Calculated properties

| compound | symmetry | system | theory | result | experimental value |
|---|---|---|---|---|---|
| hexagonal Zr₅NiSb₃ | P6₃/mcm | Zn atom occupying a Ni lattice site, substitution level 1/4 | DFT-HSE06 | ΔE_sub -0.07 eV | - |
| chalcopyrite CuBSe2 | I-42d | Bi substituting for Se, 25% Bi | DFT-HSE06 | calculated largest energy gap near the Fermi level 1.321 eV; calculated ε(lowest unoccupied) − ε(highest occupied) 0.000 eV | - |
| orthorhombic Mg₃SiO | Imma | - | DFT-r2SCAN | mean density of states in a window of roughly ±0.4 eV centred on E_F 0.059 states/eV per atom | - |
| monoclinic Ga₂AlBAs₄ | Cm | - | DFT-HSE06 | shortest interatomic contact 2.085 angstrom | - |
| Sc3InAl2N6 | P-3m1 | - | vdW-DF-cx | calculated largest energy gap near the Fermi level 1.085 eV; calculated ε(lowest unoccupied) − ε(highest occupied) 1.085 eV | - |
| orthorhombic Ag₂S₃ | Fdd2 | (010) facet, slab thickness = 12.3 Å | DFT (LDA) | calculated bandgap energy 1.26 eV | - |
| monoclinic CsBiN | C2/m | P atom occupying a N lattice site, substitution level 1/8 | DFT-HSE06 | mean density of states in a window of roughly ±0.4 eV centred on E_F 0.388 states/eV per atom | - |
| orthorhombic ordered Sn₀.₂₅Ge₀.₇₅ | Pmm2 | (110) facet, H-terminated 7.1 Å slab | DFT-PBEsol | CBM depth below vacuum 3.53 eV | - |
| KBiSSe | R3m | (11-20) surface, 8.3 Å film | r2SCAN+rVV10 | ionization energy 4.60 eV | - |
| rhombohedral Sc₃GaO₆ | R3̄ | - | DFT-r2SCAN | cell length a 8.773 angstrom; c lattice constant 10.23 angstrom | - |
| CaMg5Y4 | P4/mmm | neutral Y-on-Mg antisite (site 1 of 3), 40-atom cell, from the pure elements | DFT-r2SCAN | defect formation energy 0.94 eV | - |
| rhombohedral double perovskite Ba₂BiTaO₆ | - | Sr atom occupying a Ta lattice site, substitution level 1/4 | r2SCANh | calculated largest energy gap near the Fermi level 1.415 eV; calculated ε(lowest unoccupied) − ε(highest occupied) 0.544 eV; net spin magnetization integrated over the cell 3 μB; largest local magnetic moment (spin contribution) 0.310 μB | Ba2BiTaO6 (R-3): band gap 3.2 eV (film, 40 nm, optical absorption) |